alpha-NaCoO2 was studied in DFT (PBEsol) (remark: without LO-TO splitting), where its ω_max(Γ) equals 577 cm⁻¹. When NaCoO2 (R-3m) is measured, the highest zone-centre phonon is 586 cm⁻¹ (powder, Raman scattering).
Nd2CrSbO6 (I4mm, No. 107) was studied in PBE+U, where its volume equals 15.1 Å³/atom.
NbW3CrN5 (niobium tungsten chromium nitride) (P3m1, No. 156) (-0.5% (0001) biaxial strain) was studied in DFT (PBEsol), where its electronic density of states near the Fermi level (within about 0.2 eV) equals 0.568 states/eV per atom and its spin polarisation in the vicinity of the Fermi level equals 19.55 %.
BeSiP2 (P-6m2, No. 187) was studied in r2SCAN meta-GGA (remark: doubtful: it includes the strain energy of another functional's geometry), where its enthalpy of formation equals 0.45 eV per atom.
Within r²SCAN+rVV10, SnBr4 (P-43m) is found to have a calculated VBM–CBM gap of 2.24 eV.
Within DFT (PBE), B20 RuGe (+1% (111) biaxial strain) is found to have a volume of 14.8 Å³/atom.
GeC (P-6m2, No. 187) was studied in AM05, where its electronic density of states near the Fermi level (within about 0.2 eV) equals 0.380 states/eV per atom and its mean carrier speed at the Fermi energy equals 10.09 10⁵ m/s.
CoNiO2 (P2/m) (+2.4% biaxial strain in the (100) plane) was studied in DFT (PBE) (remark: doubtful), where its electronic density of states near the Fermi level (within about 0.4 eV) equals 0.868 states/eV per atom.
Within TPSS, Ba2SnPbO6 (barium tin lead oxide) (P4/mmm, No. 123) (P4/mmm site ordering, fraction of unlike pairs = 67%) is found to have a calculated VBM–CBM gap of 0.00 eV.
Sr2NCl (R-3m) (-1% biaxial strain in the (0001) plane) was studied in DFT (PBEsol) (remark: without LO-TO splitting), where its ω_max(Γ) equals 398 cm⁻¹.
Within PET-MAD-S 1.6 (machine-learned potential), LiNbSe3 (C2/m) is found to have a volume of 22.7 Å³/atom.
Within PET-OMAD-S (machine-learned potential), TaSi3C2Ge2 (Cm) is found to have a min. optical phonon freq. at Γ (imag. as negative) of 69.53 cm⁻¹.
Within PET-OMat-S (machine-learned potential), TlAlTi2S6 (Pmm2) (remark: doubtful: it relaxed to a cell whose proportions differ from the given one's by over 8%; without LO-TO splitting) is found to have an ω_max(Γ) of 554 cm⁻¹.
Within rev-vdW-DF2, NbWMo2S8 (niobium tungsten molybdenum sulfide) (Pmm2, No. 25) (-3% strain applied along the [010] axis) is found to have a lattice parameter along the a axis of 3.216 Å, a cell parameter along the b axis of 11.81 Å, a c of 5.572 Å, a D_calc of 5.690 g/cc, a nearest-neighbor distance averaged over all atoms of 2.416 Å and a shortest Nb–X distance (X in the first shell) of 2.441 Å.
cubic AlP (+1.6% (111) biaxial strain) was studied in DFT (PBEsol), where its hole effective mass m_h* harmonically averaged over directions equals 0.342 m_e, its strain energy equals 5.943 meV/atom and its average in-plane stress (tensile positive) equals 2.847 GPa.
InGaZnO4 (R3m) was studied in MACE-MPA-0 (machine-learned potential), where its volume equals 12.2 Å³/atom.